{"compound": "trigonal ordered Sn₀.₃₇₅Ge₀.₃₁₂₅Si₀.₃₁₂₅", "space_group": "P3m1, trigonal", "method": "PET-OMat-S+D3(BJ) (machine-learned potential)", "V/N [Å³/atom]": 26.5}
{"compound": "L10 CoPt", "system": "+4.5% biaxial strain in the (001) plane", "method": "LDA", "magnetic moment [Bohr magnetons per atom]": 1.13, "observed": "unstrained CoPt (P4/mmm): net moment = 1.2 μB/atom"}
{"compound": "hexagonal CoCN₂", "space_group": "P6₃/mmc, hexagonal", "method": "r²SCAN+rVV10", "density of electronic states g(E) within roughly 0.2 eV on either side of the Fermi level [states/eV per atom]": 0.334}
{"compound": "trigonal HfZrVSe₆", "space_group": "P312, trigonal", "method": "OFR2", "density of electronic states g(E) within roughly 0.2 eV on either side of the Fermi level [states/eV per atom]": 0.448, "spin polarisation in the vicinity of the Fermi level [%]": 79.72, "largest on-site spin moment [μ_B]": 1.382}
{"compound": "trigonal Cd₃SiS₂F₆", "space_group": "P3̄m1, trigonal", "method": "SevenNet-l3i5+D3(BJ) (machine-learned potential)", "remark": "without LO-TO splitting", "highest Γ-point phonon frequency [cm⁻¹]": 702}
{"compound": "rhombohedral KCN", "space_group": "R3m, rhombohedral", "system": "at 20 GPa", "method": "RS-DDH", "calculated band gap [eV]": 7.05}
{"compound": "Sc3Ti2N4", "space_group": "R-3m", "system": "on the lattice of Sc3Zr2N4", "method": "N12", "density of electronic states g(E) within roughly 0.2 eV on either side of the Fermi level [states/eV per atom]": 0.490}
{"compound": "trigonal Zr₃TaSi₂", "space_group": "P3̄m1, trigonal", "method": "SG4", "calculated band gap [eV]": 0.00}
{"compound": "cubic Pb₂SnTiO₆", "space_group": "Fm3̄m, cubic", "method": "HSE06", "calculated smallest valence-to-conduction band gap at the same k-point [eV]": 3.757}
{"compound": "cubic CrCo₃", "space_group": "Pm3̄m, cubic", "method": "r2SCAN", "C44 [GPa]": 208.0, "Poisson's ratio (Voigt–Reuss–Hill average)": 0.262, "polycrystalline longitudinal sound velocity [km/s]": 7.416, "polycrystalline transverse sound velocity [km/s]": 4.211, "Debye characteristic temperature from elastic data [K]": 643.2}
{"compound": "orthorhombic Ag₂SbGaSe₄", "space_group": "Ama2, orthorhombic", "method": "r2SCAN", "V/N [Å³/atom]": 27.8}
{"compound": "tetragonal ordered Sr₀.₅Ca₀.₅S₂", "space_group": "P4/nbm, tetragonal", "method": "BLYP+D3", "me* [m₀]": 0.53}
{"compound": "monoclinic I₂Br", "space_group": "C2, monoclinic", "system": "-1% uniaxial strain along [100]", "method": "SOGGA", "calculated smallest valence-to-conduction band gap at the same k-point [eV]": 1.510}
{"compound": "monoclinic Os₂O₂BrCl₃", "space_group": "C2, monoclinic", "method": "rev-vdW-DF2", "V/N [Å³/atom]": 19.1}
{"compound": "hexagonal Pd₂Cu₃In₃", "space_group": "P6̄2m, hexagonal", "method": "MACE-MPA-0 (machine-learned potential)", "remark": "doubtful: it relaxed to a cell whose proportions differ from the given one's by over 8%", "C44 [GPa]": 37.81, "Poisson's ratio (Voigt–Reuss–Hill average)": 0.411, "polycrystalline longitudinal sound velocity [km/s]": 3.506, "polycrystalline transverse sound velocity [km/s]": 1.365, "Debye characteristic temperature from elastic data [K]": 177.6}
{"compound": "orthorhombic ZrTiMn₂Co₂", "space_group": "C222₁, orthorhombic", "method": "MACE-MPA-0 (machine-learned potential)", "polycrystalline transverse sound velocity [km/s]": 2.584, "Debye characteristic temperature from elastic data [K]": 363.4}
{"compound": "tetragonal PdNiSn₄", "space_group": "P4/mmm, tetragonal", "system": "+2.25% uniaxial strain along [001]", "method": "SOGGA", "density of electronic states g(E) within roughly 0.2 eV on either side of the Fermi level [states/eV per atom]": 0.402, "strain energy Es [meV atom⁻¹]": 3.410, "σ (uniaxial, tension positive) [GPa]": 2.334}
{"compound": "tetragonal Ba₂WCuO₆", "space_group": "I4/mmm, tetragonal", "system": "+1% biaxial strain in the (001) plane", "method": "PBEsol", "magnetic moment [Bohr magnetons per atom]": 0.10}
{"compound": "Hf2Rh2GaAl", "space_group": "P-6m2", "system": "on the lattice of Ti2Rh2GaAl", "method": "PBEsol", "density of electronic states g(E) within roughly 0.2 eV on either side of the Fermi level [states/eV per atom]": 0.466}
{"compound": "monoclinic C₂H₁₂Ga₂N₂", "space_group": "P2₁/c, monoclinic", "method": "r²SCAN+rVV10", "me* [m₀]": 1.11}
{"compound": "monoclinic Cr₃Te₄", "space_group": "C2/m, monoclinic", "method": "PBEsol", "V/N [Å³/atom]": 23.0}
{"compound": "trigonal NaLi₂IrH₆", "space_group": "P3̄m1, trigonal", "method": "PBEsol", "isotropic shear modulus μ (Hill approximation) [GPa]": 14.45, "modulus of elasticity (Hill average) [GPa]": 36.32, "C11 [GPa]": 61.18, "C12 [GPa]": 11.05, "C13 [GPa]": 0.66}
{"compound": "rhombohedral TiNi₄", "space_group": "R3̄m, rhombohedral", "method": "PBEsol", "V/N [Å³/atom]": 11.3}
{"compound": "rhombohedral NaRhSe₂", "space_group": "R3̄m, rhombohedral", "method": "PBEsol", "K0 [GPa]": 58}